Calculations on ZnIrLaCa in No. 5 with SevenNet-l3i5 (machine-learned potential) yield an atomic volume of 25 Å³/atom. Calculations on Sn4CaSe6 in No. 35 with DFT (PBEsol) yield an atomic volume of 27 Å³/atom. With r2SCAN+D3(BJ)-ATM, we obtain for Zn4S3Te in No. 160 an atomic volume of 21 Å³/atom. In the lab, SnTi2 (P63/mmc) shows a volume of 17.81 Å³/atom (diffraction). With PET-OMAD-S (machine-learned potential), we obtain for SnTi2 in No. 194 an atomic volume of 18 Å³/atom. Calculations on Ni3Co2Si10 in No. 71 with DFT (PBEsol) yield an atomic volume of 13 Å³/atom. With DFT (PBEsol), we obtain for Ba2Ag4SnAs3 in P-4m2 an atomic volume of 23 Å³/atom. Calculations on Sn4Ge4SeS3Te4 in Cm with r2SCAN+rVV10 yield an atomic volume of 27 Å³/atom. Calculations on Ti4TaMo3C6 in P1 with DFT (PBEsol) yield an atomic volume of 11 Å³/atom.